Crystal, Space group, System, lab value, Theory, Remark, Result
Pt₄Br₇F₉, "Pm, monoclinic", -, -, rev-vdW-DF2, -, net magnetization 0.00 μ_B/atom
TmLuCl₆, "C2/c, monoclinic", -, -, r2SCAN, -, ρ 3.76 g/cm3; signed distance to the hull of all other phases (positive above) 1 meV/atom
NaAl₃Si₂F₁₈, "P3̄m1, trigonal", -, -, r2SCAN, -, mean atomic volume 14.4 Å3/atom
Cu4Sn2I, R-3m, -, -, r2SCAN+rVV10, -, ρ 7.46 g/cm3; signed distance to the hull of all other phases (positive above) 189 meV/atom; cohesive energy 3.49 eV per atom; density of states at the Fermi energy 0.39 per eV per atom
K₄HgCdTe₂, "R3̄m, rhombohedral", neutral missing Te atom, -, r2SCAN+rVV10, -, change in net spin moment caused by a single vacancy 0.00 Bohr magnetons
ScGa₃Al₂, "P3̄m1, trigonal", -, -, r2SCAN, -, G-modulus 46 GPa; E-modulus 116 GPa
Ca₃SbN(130), "Cmcm, orthorhombic", -, -, r2SCAN, -, workfunction 2.70 eV
Co₄(TeO₆)(TeO₃)₂, "P1̄, triclinic", -, -, r2SCAN+U+rVV10, -, highest magnetic moment on any atom 2.93 Bohr magnetons; saturation magnetisation μ_0M_s 0.00 T; ferromagnetic stabilization energy relative to the lowest competing magnetic order -17 meV per magnetic atom
B33 ZrCo, -, -, ZrCo (Pm-3m): volume = 16.09 Å³/atom (diffraction), r2SCAN, -, mean atomic volume 16.4 Å3/atom
Sr₁₆Ge₃As₂Te₇(101̄), "P1, triclinic", -, -, r2SCAN+rVV10, may be polar, surface energy σ 0.69 J/m²
MgNiSiO₄, "Imma, orthorhombic", -, -, r2SCAN+U, -, B0 187 GPa
BaNiC₂, "P4/mmm, tetragonal", -, -, r2SCAN+rVV10, -, net magnetization 0.00 μ_B/atom
Sr2Ca3Cr2O7, Immm, (101) surface, -, r2SCAN, may be polar, surface energy σ 1.24 J/m²
ordered MgSe₀.₇₅S₀.₂₅, "I4̄2m, tetragonal", -, -, DD-r2SCANH with spin-orbit coupling, -, computed E_gap 4.69 eV
ordered Sn₀.₅Si₀.₅F₃, "R3̄, rhombohedral", -, -, HSE06, -, computed lowest direct bandgap 6.16 eV
La₂Ni₇Al₃, "P2/m, monoclinic", -, -, r2SCAN, -, ΔHf -0.45 eV per atom
Bi4O5F2, P21, -, -, r2SCAN, -, single-particle level of the hole polaron measured from the VBM 1.55 eV; self-trapping energy EST of a hole 0.63 eV
Ni₂Ga₂Ge, "P3̄m1, trigonal", slab: large, -, r2SCAN, -, meta-GGA (r2SCAN) adsorption energy for *H -0.16 eV; r2SCAN Ead(CO) -1.18 eV; r2SCAN adsorption energy of H relative to that of CO 1.02 eV
BaTa₂O₆, "P6₃/mcm, hexagonal", -, -, r2SCAN, -, G-modulus 37 GPa; E-modulus 99 GPa
Lu₂Be₂SiO₇, "P4̄2₁m, tetragonal", -, -, r2SCAN, -, mean atomic volume 10.2 Å3/atom
TeO₃, "Im3̄, cubic", -, TeO3 (R-3c): band gap = 3.1 eV (reanalysis of a published diffuse reflectance spectrum), HSE06, -, computed E_gap 2.85 eV
Na23Ag(CN2)12, Cm, -, -, HSE06, -, computed Eg (with SOC) 3.98 eV
B2 FeCo, "Pm3̄m, cubic", elements: metals, -, r2SCAN, -, lowest antisite pair formation energy 0.73 eV
Sc₃Si₂, "P4/mbm, tetragonal", N at an interstitial site, -, r2SCAN, -, binding energy of an extra nitrogen atom to the host lattice 3.40 eV; lattice volume expansion due to a single nitrogen interstitial 0.7 Å^3; net cell magnetic moment change ΔM for one added N atom -1.19 Bohr magnetons
V₂O₅·3H₂O, "P1, triclinic", -, V2O5(H2O)3 (navajoite): density = 2.56 g/cm³, r2SCAN, -, ρ 2.33 g/cm3; signed distance to the hull of all other phases (positive above) 40 meV/atom; cohesive energy 4.51 eV per atom
MgPH, Pnma, -, -, HSE06, -, computed E_gap 2.81 eV
ZnSnS₂Cl₂, "P3̄m1, trigonal", -, -, r2SCAN+rVV10, -, net magnetization 0.00 μ_B/atom
Ba8O7(O2), P4/mbm, -, -, r2SCAN, -, ρ 5.87 g/cm3; signed distance to the hull of all other phases (positive above) 22 meV/atom; cohesive energy 5.08 eV per atom
PbNd₆Ge₂S₁₄, "P3, trigonal", -, -, HSE06, 4f levels left out, computed E_gap 1.89 eV
ZnAl₂GeN₄(230), "Pmn2₁, orthorhombic", -, -, r2SCAN, -, surface energy σ 2.12 J/m²
Ni₂Ge(112̄1), "P6̄2m, hexagonal", -, -, RPBE, -, Ead of H using RPBE -0.44 eV; Ead of S using RPBE -1.37 eV; hydrogen adsorption energy minus sulfur adsorption energy calculated with the RPBE functional 0.93 eV
Fe₅Ga, "Cmmm, orthorhombic", -, -, r2SCAN, -, G-modulus 60 GPa; E-modulus 160 GPa